Calculated properties

| Formula | Symmetry | Case | experiment | Method | Cell volume per atom [Å3/atom] |
|---|---|---|---|---|---|
| Zn4S2SeTe | I-42m | - | - | SevenNet-l3i5 (machine-learned potential) | 23.3 |
| NbRu6Si4W | I4/mmm, #139 | under 6 GPa | - | PET-OMat-S (machine-learned potential) | 13.2 |
| BC2GaK2 | C2/m, #12 | - | - | DFT-r2SCAN | 14.6 |
| PdV | Pmma, #51 | +0.75% uniaxial strain parallel to [100] | - | MACE-MPA-0 (machine-learned potential) | 14.3 |
| RuCuAl2 | Cmme | - | - | MS0 | 13.1 |
| AlCu2Pt | P2/m, #10 | - | - | DFT-PBEsol | 13.0 |
| Ca2RhSi | Amm2 | - | - | DFT-PBEsol | 23.4 |
| BaBeCaSb2 | Cmc2_1, #36 | under 2 GPa | - | DFT-r2SCAN | 28.8 |
| CIN | R3m, #160 | under 1 GPa | - | HSE06+D3 | 24.6 |
| Cs4Sb2Zn | R-3m, #166 | - | - | PET-OMAD-S (machine-learned potential) | 50.4 |
| rock-salt NY | Fm-3m, #225 | +1.5% uniaxial strain parallel to [001] | unstrained NY (Fm-3m): volume 14.50 Å³/atom (diffraction) | optB88-vdW | 14.8 |
| Cl2Cs2K2O | I4/mmm, #139 | - | - | DFT-r2SCAN | 33.3 |